PBEsol gives Heusler HfPd2Al (Fm-3m) a mean atomic volume of 16.0 Å^3/atom.

PET-OMAD-S (machine-learned potential) gives cubic Ti₄FeRe₃ (Im3̄m) an aggregate shear-wave velocity V_S of 2.533 km s⁻¹ and a Θ_D (elastic) of 349.7 K.

PBEsol gives tetragonal TiWAl₆ (P4/mmm) a lowest zone-center optical phonon frequency (negative if imaginary) of 132.2 cm-1, a phonon-limited basal-plane resistivity at 300 K of 43.92 μΩ cm, a phonon-limited resistivity along the c axis at 300 K of 53.08 μΩ cm, an electron-phonon coupling constant λ of 0.239 and an electronic mean free path ℓ at 300 K of 7.857 nm.

PET-OMAD-S (machine-learned potential) gives TiCuAl4 (I4/mmm) a polycrystalline shear modulus in the Voigt-Reuss-Hill approximation of 37.31 GPa, an isotropic Young's modulus in the Voigt–Reuss–Hill (VRH) scheme of 97.03 GPa and a Poisson's ratio (Voigt–Reuss–Hill average) of 0.300.

rSCAN predicts that tetragonal B₂PSb (P4̄m2) (8 GPa) has an electron effective mass of 0.31 mₑ.

When unstrained BaF2 (Fm-3m) is measured, the thermal conductivity is 0.109 W/(cm K) (single crystal, 305 K) and the thermal conductivity is 11.7 W/(m K). When unstrained BaF2 (cubic, Fm-3m) is measured, the thermal conductivity is 11.7 W/(m K) (286 K). PET-OMat-S+D3(BJ) (machine-learned potential) predicts that frankdicksonite (BaF₂) (-1.2% [001] uniaxial strain) has a mean phonon thermal conductivity κ_ph at a temperature of 300 K of 7.243 W/m-K, a κ_ph(300 K) perpendicular to the c axis of 7.185 W/m-K, a lattice contribution to the c-axis thermal conductivity at 300 K of 7.359 W/m-K and an average lattice thermal conductivity of the isotopically pure crystal at 300 K of 7.261 W/m-K.

PET-OMat-S (machine-learned potential) predicts that tetragonal TiVC₂ (P4/mmm) has an elastic stiffness coefficient c44 of 177.6 GPa, a Poisson's ratio (Voigt–Reuss–Hill average) of 0.218, an isotropic aggregate V_P of 10.04 km s⁻¹, an aggregate shear-wave velocity V_S of 6.028 km s⁻¹ and a Θ_D (elastic) of 935.7 K.

PBE0 gives cubic Al₄As₃P (P4̄3m) a calculated bandgap energy of 2.68 eV.

PBE+D3(BJ) gives B3 ZnO (+1% [001] uniaxial strain) an E_strain of 0.241 meV atom⁻¹ and an applied uniaxial stress (σ > 0 for tension) of 0.673 GPa.

revPBE predicts that AlB2N3 (I-4m2) (-0.8% biaxial strain in the (001) plane) has an E_strain of 1.900 meV atom⁻¹ and a ⟨σ_∥⟩ (tension positive) of -4.851 GPa.

r2SCAN gives Al2NP (R3m) a calculated bandgap energy of 0.00 eV.

Measurements on unstrained NiSi2 (Fm-3m) find a volume of 13.17 Å³/atom (diffraction). PBE predicts that fluorite-type NiSi₂ (-2.25% [001] uniaxial strain) has a mean atomic volume of 13.4 Å^3/atom.